Bi<sub>2</sub>GeTe<sub>4</sub>, two-dimensional structure | HSE06@PBE | theoretical minimum vertical band gap: 1.502 eV
cubic Co<sub>3</sub>O<sub>4</sub>, +2.4% biaxial strain in the (111) plane, other dimensions held | PW91 | magnetic moment: 0.0 μB/atom
S<sub>2</sub>Se (#5), at 4 GPa | PBE+D3(BJ) (remark: doubtful) | reciprocal of the direction-averaged inverse hole effective mass: 0.325 m₀
half-Heusler MnNiSb (#216), at 5 GPa | PBEsol | unit-cell edge length a: 5.750 Å | crystallographic density D<sub>x</sub>: 8.223 g/cm^3 | ⟨d<sub>NN</sub>⟩: 2.490 Å | min. Mn–1NN distance: 2.490 Å | longest center-to-vertex distance in the Mn coordination polyhedron: 2.490 Å | ΔV/V<sub>0</sub>: -3.524 %; vs experiment: MnNiSb (F-43m) at ambient pressure: a = 5.905 Å (diffraction); MnNiSb (C1_b half-Heusler, F-43m) at ambient pressure: density = 7530 kg/m³, or 7.53 g/cm³
Ge<sub>2</sub>Nb<sub>3</sub>Si<sub>2</sub>Zr (#25) | PET-OMat-S (machine-learned potential) (remark: doubtful: it relaxed to a cell whose proportions differ from the given one's by over 8%) | ΔH<sub>f</sub>: -0.3 eV per atom
GeSb<sub>2</sub>Te<sub>4</sub>, two-dimensional structure | HSE06 | ionization potential: 5.2 eV
PdSi<sub>4</sub>TiZr<sub>2</sub> (#6) | PET-MAD-S 1.6 (machine-learned potential) | Hill-averaged shear modulus G<sub>H</sub>: 54.07 GPa | Young's modulus (Voigt–Reuss–Hill average): 138.5 GPa
CuAu-I ordered As<sub>2</sub>GaIn, -1.5% uniaxial strain along [110] | PBE | V/N: 26 A^3/atom
ZrTa6C7 (R-3m) | PBE | DOS within ~0.4 eV of E<sub>F</sub>: 0.291 states/eV per atom
N<sub>8</sub>Ti<sub>7</sub>Zr (#12) | rSCAN (remark: doubtful: it includes the strain energy of another functional's geometry) | ΔH<sub>f</sub>: -2.0 eV per atom
C<sub>4</sub>Ta<sub>3</sub>V (#11) | SevenNet-0 (machine-learned potential) | V/N: 11 A^3/atom
YHg (Pm-3m) | PBE | V/N: 26 A^3/atom; vs experiment: volume = 24.96 Å³/atom (diffraction)